Calculations on Pd2In2Sn (P-3m1) with DFT-LDA (remark: doubtful: it includes the strain energy of another functional's geometry) yield an energy of formation of -0.47 eV per atom. Calculations on HgSb2Se2Cl2 (C2/m) (+2.4% biaxial strain in the (001) plane) with HSE yield a theoretical smallest direct gap of 1.471 eV. Calculations on Pt2PdGe (Fmmm, orthorhombic) with GGA-PBEsol yield a density of 15.94 g/cm³, a mean distance to the nearest neighbour of 2.553 Å, a lattice constant a of 7.650 Å, a lattice constant b of 7.758 Å, a lattice constant c of 7.995 Å and a mean distance from the Pd site to its 2 nearest neighbours of 2.501 Å. With r2SCAN+SOC, we obtain for Zr2NbCN (C2, monoclinic) a density of states within about 0.2 eV of the Fermi level of 0.344 states/eV per atom. Calculations on ZrSnS2Te2 (P3m1) with r2SCAN+D3(BJ) yield an elastic constant C33 of 26.98 GPa, an elastic constant C44 of 8.97 GPa and a Poisson's ratio (Hill average) of 0.280. With BEEF-vdW, we obtain for D022 tantalum trialuminide (I4/mmm, tetragonal) a lowest optical phonon at the zone centre (negative if imaginary) of 158.3 cm⁻¹. Calculations on Sc3Co6In2Ga (C2/m, monoclinic) with r²SCAN yield a density of states within about 0.4 eV of the Fermi level of 0.416 states/eV per atom. With HSE, we obtain for ZrS2 (Fd-3m) a theoretical smallest direct gap of 1.242 eV. Calculations on ordered LiBa0.5Sr0.5As (P-3m1, trigonal) with N12 yield a bulk modulus of 38 GPa. Calculations on KMg2Cd2As3 (R-3m) with SevenNet-l3i5 (machine-learned potential) (remark: without LO-TO splitting) yield a top optical phonon of 294 cm⁻¹. With PET-OMAD-S+D3(BJ) (machine-learned potential), we obtain for Sn3S5Se (P31m, trigonal) (under biaxial strain of -1.5% in the (0001) plane) a lowest optical phonon at the zone centre (negative if imaginary) of 58.36 cm⁻¹. In the lab, unstrained NiSi (Pnma) shows a band gap of 0 eV (a metal, no gap). With HSE12, we obtain for MnP-type nickel monosilicide (+1% strain applied along the [100] axis) a theoretical band gap of 0.00 eV. With r2SCAN+D3(BJ), we obtain for Sc3S4 (I4/mmm, tetragonal) a density of states within about 0.2 eV of the Fermi level of 0.267 states/eV per atom. With r²SCAN, we obtain for In7P5As2 (R3m, rhombohedral) a mean electron mass of 0.05 electron masses. Calculations on Lu2RuNi3 (R-3m, rhombohedral) (-3.6% (10-10) biaxial strain, out-of-plane dimension fixed) with r²SCAN yield a theoretical band gap of 0.00 eV. With HSE, we obtain for K4SiCN4 (C2/m) a bulk modulus of 27 GPa. Calculations on Tl2Ga2STe3 (P3m1) with r2SCAN+D3(BJ) yield an elastic constant C44 of 8.00 GPa and a Poisson's ratio (Hill average) of 0.261. With PET-OMat-S (machine-learned potential), we obtain for Cs2MoCl4Br2 (I4/mmm) a shear modulus (Hill average) of 4.19 GPa, a Young's modulus (Hill average) of 10.77 GPa, an elastic constant C11 of 16.85 GPa, an elastic constant C12 of 4.26 GPa, an elastic constant C13 of 5.95 GPa and an elastic constant C33 of 10.23 GPa. In experiments on Lu0.5Er0.5VO4 (alloy, I41/amd), the band gap is 3.68 eV (diffuse reflectance). Calculations on ErLuV2O8 (I-4, tetragonal) with DD-RSH-CAM yield a theoretical band gap of 5.21 eV. Calculations on ZrTiZn (I4mm, tetragonal) with MS-B86bl yield a volume of 18.4 Å³ per atom. Calculations on Hg3SSeTe (Imm2) with PET-OMat-S (machine-learned potential) (remark: without LO-TO splitting) yield a top optical phonon of 200 cm⁻¹. With DFT-LDA, we obtain for theta-tantalum nitride a density of states within about 0.4 eV of the Fermi level of 0.078 states/eV per atom. With r²SCAN, we obtain for Ti2W2C3 (I4/mmm, tetragonal) a lattice constant a of 4.300 Å, a lattice constant c of 8.702 Å, a density of 10.31 g/cm³ and a mean distance to the nearest neighbour of 2.091 Å. With r²SCAN, we obtain for Co4Rh (I4/m, tetragonal) (+2% (001) biaxial strain, out-of-plane dimension fixed) a net moment of 1.74 μB per atom. With HSE, we obtain for ordered BaAs1.25P1.75 (P1, triclinic) a volume of 26.9 Å³ per atom. With r²SCAN, we obtain for K2NaSbS2Se2 (Fmm2, orthorhombic) a static permittivity of 8.1. Calculations on PdAl2 (Fm-3m, cubic) with HSE (remark: without LO-TO splitting) yield a top optical phonon of 278 cm⁻¹. Calculations on VNi2Si2 (I4/mmm, tetragonal) with GGA-PBEsol (remark: without LO-TO splitting) yield a top optical phonon of 589 cm⁻¹. With r²SCAN, we obtain for ordered AuAlSe1.5Te0.5 (C2, monoclinic) an energy of formation of -0.52 eV per atom. Calculations on MgHg2Be2S5 (Imm2, orthorhombic) with GGA-PBEsol yield an energy of formation of -0.72 eV per atom. Calculations on ordered Cr3Al0.5Ga0.5N (Fm-3m, cubic) with optB88-vdW yield an energy of formation of -0.33 eV per atom. With GGA-PBEsol, we obtain for HfTiZn (P4/nmm, tetragonal) a lowest optical phonon at the zone centre (negative if imaginary) of 60.28 cm⁻¹.